First-principles data

RPA@r2SCAN run on CuS (F-43m) (remark: doubtful: it includes the strain energy of another functional's geometry) finished: E_f = -0.24 eV/atom; vs measured: CuS (covellite, P63/mmc): formation enthalpy -53.1 kJ/mol (298.15 K)
HSE06 hybrid DFT run on TiCu (Pmma) (remark: doubtful) finished: E_f = -0.07 eV/atom; vs measured: TiCu (P4/nmm): formation enthalpy -22.2 kJ/mol (powder, calorimetry)
r2SCAN meta-GGA run on Ag2InGaF6 (C2/m) finished: E_f = -2.03 eV/atom
DFT-LDA run on CaSnSe2 (R-3m) (remark: doubtful: it includes the strain energy of another functional's geometry) finished: E_f = -1.19 eV/atom